Simulation summary

cristobalite-type germania (space group P41212), Se_O defect, substituted fraction x = 1/16 / AM05 / calculated widest band gap in the vicinity of the Fermi level: 2.243 eV / calculated HOMO-LUMO energy gap ΔEHL: 2.243 eV [experimental value: undoped GeO2 (rutile, P42/mnm): band gap = 4.68 eV (10 K, optical absorption)]
KNaPdSe2 (space group Cmc21), Al_Pd defect, substituted fraction x = 1/6 / HSE06 / calculated widest band gap in the vicinity of the Fermi level: 1.868 eV / calculated HOMO-LUMO energy gap ΔEHL: 0.000 eV
Mg2Cd3ZnTe6 (space group P-4m2), Cd_Mg× defect, 24 atoms/cell / PBEsol / calculated widest band gap in the vicinity of the Fermi level: 1.090 eV / calculated HOMO-LUMO energy gap ΔEHL: 1.090 eV
Bi3SbS2Te4 (space group P1) / mBJ / calculated widest band gap in the vicinity of the Fermi level: 0.640 eV / calculated HOMO-LUMO energy gap ΔEHL: 0.640 eV
GaAl5PAs5 (space group R3), V_Al× defect (site 3 of 3), 24 atoms/cell / LDA / calculated widest band gap in the vicinity of the Fermi level: 0.958 eV / calculated HOMO-LUMO energy gap ΔEHL: 0.000 eV
Rb2KMnF6 (space group I4/m) / PBEsol / calculated widest band gap in the vicinity of the Fermi level: 1.443 eV / calculated HOMO-LUMO energy gap ΔEHL: 0.785 eV
ordered Cd0.5Hg0.125Zn0.375Se (space group P3m1), As_Se defect (site 4 of 8), substituted fraction x = 1/24 / r2SCAN (remark: doubtful: the moment doesn't fit the electron count, so bands are partly filled on this k-mesh) / calculated widest band gap in the vicinity of the Fermi level: 0.443 eV / calculated HOMO-LUMO energy gap ΔEHL: 0.000 eV
Ga4Al2AsSb5 (space group P1) / HSE06 / calculated widest band gap in the vicinity of the Fermi level: 0.602 eV / calculated HOMO-LUMO energy gap ΔEHL: 0.602 eV